crystal, space group, system, functional, remark, atomic volume [A^3/atom], observed
Ge4SnSe5, #166, -, MACE-MPA-0 (machine-learned potential), -, 23.6, -
Dy3Co2PtIn3, #189, -, PBE, -, 20.9, -
karrooite (MgTi2O5), #63, +3% equibiaxial strain in (001), GFN1-xTB (tight binding), -, 10.4, unstrained MgTi2O5 (Cmcm): volume = 11.37 Å³/atom (diffraction)
Ta2Nb3As5, #12, under 12 GPa, PET-MAD-S 1.6 (machine-learned potential), "doubtful: the cells may differ in a second way, such as a distortion that only some of them made, so their differences needn't come from the stated change", 16.4, -
MgCo3O4, #38, -, PET-OMat-S (machine-learned potential), not the ground state, 12.9, -
Mo2S3Se, #187, "P-6m2 ordered phase, 20% dissimilar pairs", PBE+D3(BJ), -, 17.8, -
Ti3C2Ge, P63/mmc, -, PET-OMat-S (machine-learned potential), -, 12.4, -
GaSnB2, #166, under 7.5 GPa, LDA+SOC, -, 12.2, -
CdGeNAs, #156, under 1 GPa, SevenNet-0 (machine-learned potential), -, 19.4, -
LiFeO2, #12, -, SevenNet-0 (machine-learned potential), doubtful: it relaxed to a cell whose proportions differ from the given one's by over 8%, 9.5, -
TiCo2PtSi4, Pm, -3% uniaxial strain along [100], PBE, -, 13.7, -
TiSi3C4, #156, +1.6% equibiaxial strain in (0001), PBEsol, -, 11.2, -
cubic Ba2BiTaO6, -, -, SevenNet-0+D3(BJ) (machine-learned potential), -, 16.1, -
LiInS2, R3m, -, PET-OMat-S (machine-learned potential), -, 23.4, LiInS2 (Pna21): volume = 22.43 Å³/atom (diffraction)
Zn4SnSe5, #166, -, PBEsol, -, 20.2, -
In2GeSiO7, #8, +1.5% [100] uniaxial strain, SevenNet-l3i5+D3(BJ) (machine-learned potential), -, 12.7, -
InB2N3, #36, -, r2SCAN, -, 8.3, -
zinc-blende InP, -, -, PET-OMAD-S (machine-learned potential), -, 25.4, volume = 25.27 Å³/atom (diffraction)
CdHfO2Se, #123, -, PET-OMat-S (machine-learned potential), -, 18.3, -
PtPd2NiSi4, #6, -1.5% equibiaxial strain in (001), PET-OMat-S (machine-learned potential), -, 14.2, -
Co2Ag2Al3, Cm, +2% uniaxial strain along [001], PET-OMat-S (machine-learned potential), -, 14.8, -
Pt4GeSi3, #6, -, PBE, -, 15.8, -
InGaPAs, R3m, +1.2% biaxial strain in the (0001) plane, MACE-MPA-0 (machine-learned potential), -, 25.7, -
CuAl5, #59, under 1.5 GPa, PBEsol, -, 15.1, -
h-BN, -, -, rev-vdW-DF2, -, 9.0, volume = 9.04 Å³/atom (diffraction)
CuPt-ordered In2AsSb, -, -, SevenNet-l3i5 (machine-learned potential), -, 33.1, -
NaBi, P4/mmm, -, PBEsol, -, 27.7, -
KLaZr2O6, #225, -, r2SCAN, -, 14.2, -
BiRuLa2O6, #146, under 2.5 GPa, PET-OMat-S (machine-learned potential), -, 14.5, -
TaNbCN, P3m1, -1.2% biaxial strain in the (0001) plane, PBEsol, -, 10.5, -
NbZrTi2Si4, #47, -, WC, -, 15.5, -
Sc2Se3, #166, -, PBE+D3(BJ), -, 23.3, -